First-principles data

| Compound | Symmetry | System | Functional | Remark | Result | observed |
|---|---|---|---|---|---|---|
| Bi4O3(BO3)2 | P2_1/c | - | PBE+D3 | - | lattice constant a 11.214 angstrom; b lattice parameter 6.572 angstrom; cell parameter along the c axis 11.142 angstrom; β angle 90.38 degrees | - |
| full-Heusler Ni2NbSn | - | - | RPBE | - | cell volume per atom 15.2 Å³ per atom | volume = 14.58 Å³/atom (diffraction) |
| layered perovskite distrontium ruthenate | - | - | PBE0 | - | calculated band gap 2.32 eV | - |
| thallium cadmium sulfate (Tl2Cd2(SO4)3) | P2_13 | - | r2SCAN0 | - | lattice constant a 10.391 angstrom | a = 10.421 Å (295 K, diffraction) |
| eta′-Cu6Sn5 | - | - | rVV10 | - | lattice constant a 11.222 angstrom; b lattice parameter 7.442 angstrom; cell parameter along the c axis 10.058 angstrom; β angle 98.58 degrees | a = 11.022, b = 7.282, c = 9.827 Å (on the paper's own axes) |
| goslarite (ZnSO4·7H2O) | - | - | revTPSS | - | ΔE_f -0.98 eV per atom | formation enthalpy = -3078.6 kJ/mol for ZnSO4(H2O)7, or -1.1818 eV/atom (rhombic, 298 K) |
| Na2Be4(B2O5)(BO3)2 | P1 | geometry optimized with r2SCAN | mTASK | - | calculated band gap 8.73 eV | - |
| otavite (cadmium carbonate) | R-3c | - | r2SCAN | - | lattice constant a 4.942 angstrom; cell parameter along the c axis 16.292 angstrom | a = 4.923, c = 16.287 Å (calcite type) |
| gadolinium hexaboride (GdB6) | Pm-3m | - | r2SCAN | - | elastic stiffness constant C33 489 GPa; elastic stiffness constant C44 55.4 GPa; elastic stiffness constant C66 55.4 GPa | C44 = 42 GPa (single crystal, 200 K, ultrasonic) |
| orthorhombic tin selenide | Pnma | structure from r2SCAN with the rVV10 vdW correction | CAM-B3LYP | - | calculated minimum direct band gap 3.68 eV | smallest direct gap = 1.2 eV (orthorhombic, 300 K) |
| NaBaP3O9 | P2_12_12_1 | - | revPBE | - | ΔE_f -2.29 eV per atom | - |
| NbS2Cl2 | C2/m | - | PBE | it relaxed far from the starting structure | cell volume per atom 26.9 Å³ per atom | volume = 21.75 Å³/atom (diffraction) |
| phenakite (beryllium silicate) | - | - | vdW-DF-cx | - | elastic stiffness constant C33 371 GPa; elastic stiffness constant C44 81.9 GPa; elastic stiffness constant C66 87.1 GPa | C33 = 391 GPa, C44 = 91.4 GPa (phenacite, single crystal, 298 K) |
| α-Sn | Fd-3m | - | revPBE | the same as without the splitting, since it has no polar mode | highest Γ-point phonon frequency including LO-TO splitting 168 cm-1 | zone-centre LO phonon = 200 cm⁻¹ (α (diamond type)) |
| C14 LaOs2 | - | - | PET-MAD (a learned potential that was trained on r2SCAN), at its own relaxed structure and not DFT's | - | cell volume per atom 19.0 Å³ per atom | LaOs2 (Fd-3m): volume = 19.29 Å³/atom (diffraction) |
| zincblende cadmium selenide | - | - | MS2 | - | bulk elastic modulus 51 GPa | CdSe (P63mc): bulk modulus = 53 GPa |